Crystal, Symmetry, System, Method, Cell volume per atom [Å^3/atom], experiment
A15 Nb3Ga, -, [001] axis strained uniaxially by +1.5%, PET-OMAD-S (machine-learned potential), 16.9, unstrained Nb3Ga (Pm-3n): volume 17.21 Å³/atom (diffraction)
GeSi3O8, "C2, No. 5", [001] axis strained uniaxially by -3%, PET-OMAD-S (machine-learned potential), 14.2, -
Hf4AuCuAl6, "C2/m, No. 12", -0.5% isotropic strain within the (001) plane, DFT (PBEsol), 16.5, -
Ga2AlAs3, "P3m1, No. 156", -, DFT (PBE), 23.8, -